According to r2SCAN+D4, monoclinic (SCl2)(POCl3) (space group P21/m) has a volume of 28 Å³/atom.
According to r2SCAN+rVV10, CsMgFeP2 (space group P21/c) has a net magnetic moment of 0.0 μB/atom.
According to r²SCAN, PdF2 (space group Immm) has a volume of 15 Å³/atom. Experimentally, PdF2 (P42/mnm) has a volume of 13.64 Å³/atom (diffraction).
At the r2SCAN+U level, Mn2FeO5(OH) (space group P21) shows a formation energy of -1.6 eV/atom.
According to r²SCAN, monoclinic copper germanium sulfide (space group Cc) has a volume of 18 Å³/atom.
At the r²SCAN level, Sr2ScO3F (space group P4/nmm) shows an electronic permittivity by r2SCAN of 3.35.
According to r²SCAN, MnV2O5 (space group Cmcm) has a density of 3.78 g/cm³, an energy above competing phases of 28 meV/atom and a cohesive energy of 5.83 eV/atom.
According to r2SCAN+rVV10, orthorhombic barium strontium iodide (BaSrI3) (space group Cmc21) (remark: the crystal is unstable) has an energy to give off solid I of 2.76 eV per atom.
According to HSE, tetragonal cesium tetrabromothallate(III) (CsTlBr4) (space group I41/a) has a calculated least direct gap of 3.08 eV.
At the PBEsol+DMFT at 600 K, paramagnetic level, RuVO4 (space group Cmmm) (double counting: following, kelvin: 600) shows a paramagnet's gap by DMFT of 0.0 eV, a mass enhancement by DMFT of 1.6, an electronic heat capacity coefficient γ by DMFT, per formula unit of 19.9 mJ/(mol K²), a paramagnet's largest lasting local moment along one axis by DMFT of 0.5 μB and a largest instantaneous local moment along one axis by DMFT of 1.51 μB.
According to HSE, YZnScO4 (space group R3m) has a calculated least direct gap of 4.59 eV and a density of 4.75 g/cm³.
According to r²SCAN, rhombohedral lithium hafnium zirconium nitride (LiHfZrN3) (space group R-3m) has a volume of 11 Å³/atom.
At the GGA-PBEsol level, RbTaO3 (space group Amm2) shows a formation energy of -2.7 eV/atom.
At the r²SCAN level, orthorhombic lead platinum oxide (PbPt2O6) (space group Pmn21) shows a volume of 13 Å³/atom.
At the r²SCAN level, beta-BaZn2As2 (space group I4/mmm) (ISPIN = 1) shows a density of 6.02 g/cm³, a cohesive energy of 2.96 eV/atom and a states at Fermi level of 0.01 per eV per atom.
According to GGA-PBE, LaFeSi (space group P4/nmm) has a density of 6.12 g/cm³, an energy above competing phases of -59 meV/atom, a cohesive energy of 5.15 eV/atom and a states at Fermi level of 0.95 per eV per atom.
According to r2SCAN+U, triclinic NaSrMnRuO6 (space group P1) has a volume of 11 Å³/atom.
At the a learned potential, harmonic, on a structure that the potential relaxed and DFT didn't level, orthorhombic potassium sodium calcium chloride (KNaCaCl4) (space group Imma) shows a lowest optical phonon at Γ (negative if imaginary) by a learned potential of 56 cm⁻¹, a highest phonon at Γ without the LO shift by a learned potential of 269 cm⁻¹, a lowest phonon among the waves that double the cell (negative if imaginary) by a learned potential of -18 cm⁻¹, a most imaginary phonon (negative, or 0 if there is none) by a learned potential of -18 cm⁻¹ and a top of the phonon spectrum by a learned potential of 306 cm⁻¹.
At the r²SCAN level, tetragonal ordered Ba0.5Sr0.5VO3 (space group P4/mmm) shows a net magnetic moment of 0.2 μB/atom.
At the r²SCAN level, orthorhombic CdSbS2Cl (space group Pnma) shows a formation energy of -0.7 eV/atom.
According to r2SCAN+rVV10, Sr2BC2N2(CN) (space group Cm) has a density of 3.11 g/cm³, an energy above competing phases of 455 meV/atom and a cohesive energy of 5.74 eV/atom.
At the HSE level, orthorhombic MnBrCl (space group Pmn21) shows a volume of 25 Å³/atom.
According to r²SCAN, monoclinic BeHPO4·H2O (space group Cc) has a volume of 9 Å³/atom.
According to r²SCAN, Lu2FeNi3Al2 (space group Pn-3m) has a volume of 15 Å³/atom.
According to r2SCAN+rVV10, monoclinic ZnSi4P4Br2 (space group Pm) has a shear modulus of 27 GPa and a Young's modulus of 68 GPa.
According to HSE, monoclinic potassium sodium aluminum hydride (K2NaAlH5) (space group Cm) has a calculated band gap of 0.2 eV.
According to r²SCAN, Li4EuP2 (space group R-3m) has a net magnetic moment of 1.0 μB/atom.
According to r2SCAN+rVV10, monoclinic lutetium silver telluride (LuAgTe2) (space group P21/m) has a volume of 29 Å³/atom.
At the r2SCAN+rVV10 level, perovskite LiEuH3 shows a largest atomic moment of 6.75 μB, a magnetisation of 1.61 T, a size of the spin polarisation at Fermi level of 100 % and a lead of parallel spins over the best other order of 29 meV per magnetic atom.
According to r2SCAN+rVV10, hexagonal intermetallic ZrFe6Sn6 (space group P6/mmm) has a density of 8.61 g/cm³, an energy above competing phases of 31 meV/atom, a cohesive energy of 4.42 eV/atom and a states at Fermi level of 0.23 per eV per atom.
At the r2SCAN+rVV10 level, tetragonal cesium gold indium iodide (Cs2AuInI6) (space group I4/mmm) shows a density of 5.28 g/cm³, an energy above competing phases of 63 meV/atom and a cohesive energy of 2.60 eV/atom.
According to HSE, tetragonal barium bismuth cobalt oxide (Ba2BiCoO6) (space group I4/mmm) has a net magnetic moment of 0.0 μB/atom.